Calculated properties

At the r2SCAN+rVV10 level, Ag2In2Te3S (C2) shows an upper limit of the phonon spectrum of 310 cm-1, a maximum longitudinal phonon frequency at the Gamma point of 310 cm-1, an arithmetic mean of the phonon frequencies of 119 cm-1, a Debye temp. (from avg. phonon frequency) of 227 K, a largest phonon band gap of 44 cm-1 and a vibrational energy at 0 K of 22.1 meV atom⁻¹. According to r2SCAN meta-GGA, KAuO (I4/mmm) has an upper limit of the phonon spectrum of 569 cm-1, a maximum longitudinal phonon frequency at the Gamma point of 569 cm-1, an arithmetic mean of the phonon frequencies of 214 cm-1, a Debye temp. (from avg. phonon frequency) of 411 K, a largest phonon band gap of 159 cm-1 and a vibrational energy at 0 K of 39.8 meV atom⁻¹. According to r2SCAN meta-GGA, Ti (P6/mmm) has an upper limit of the phonon spectrum of 308 cm-1, an arithmetic mean of the phonon frequencies of 192 cm-1, a Debye temp. (from avg. phonon frequency) of 369 K, a largest phonon band gap of 0 cm-1, a vibrational energy at 0 K of 35.7 meV atom⁻¹ and a cv at 298 K of 0.483 J/g·K. As measured, Ti (P63/mmc) has a Debye temperature of 420 K (compiled low-temperature limit). According to r2SCAN meta-GGA, YOs2Si2 (I4/mmm) has an upper limit of the phonon spectrum of 418 cm-1, an arithmetic mean of the phonon frequencies of 231 cm-1, a Debye temp. (from avg. phonon frequency) of 442 K, a largest phonon band gap of 155 cm-1, a vibrational energy at 0 K of 42.9 meV atom⁻¹ and a cv at 298 K of 0.209 J/g·K.